Computed values

Task: estimate the optB88-vdW result for Mg2Cu3O5 (Imm2).
Answer: ΔE_f -1.51 eV atom⁻¹

Task: estimate the GGA-PBE result for cubic I1 Na3 S1 (Pm-3m).
Answer: ΔE_f -1.16 eV atom⁻¹

Q: What does PET-OMAD-S (machine-learned potential) give for GaB3N2P2 (P3m1)?
A: The ΔE_f is -0.36 eV atom⁻¹.

Task: estimate the DFT-LDA result for rhombohedral Cr1 Na1 Te2 (R-3m) (remark: doubtful: it includes the strain energy of another functional's geometry).
Answer: ΔE_f -0.37 eV atom⁻¹

In the lab, HfTiO4 (orthorhombic alpha-PbO2 type, disordered, Pbcn) shows a formation enthalpy of -2034 kJ/mol (powder, 298 K, oxide-melt solution calorimetry with tabulated oxide enthalpies).
Q: What does SevenNet-l3i5 (machine-learned potential) give for monoclinic ordered Hf0.5Ti0.5O2 (P21/c)?
A: The ΔE_f is -3.26 eV atom⁻¹.

Q: What does GGA-PBEsol give for orthorhombic Ga1 In2 (Cmmm)?
A: The ΔE_f is 0.04 eV atom⁻¹.

Q: What does GGA-PBE give for orthorhombic Ni3 Si4 Tm2 (Cmce)?
A: The ΔE_f is -0.73 eV atom⁻¹.

Q: What does PBE+D3(BJ) give for rhombohedral Hg1 Pb1 Te2 (R3m)?
A: The ΔE_f is -0.04 eV atom⁻¹.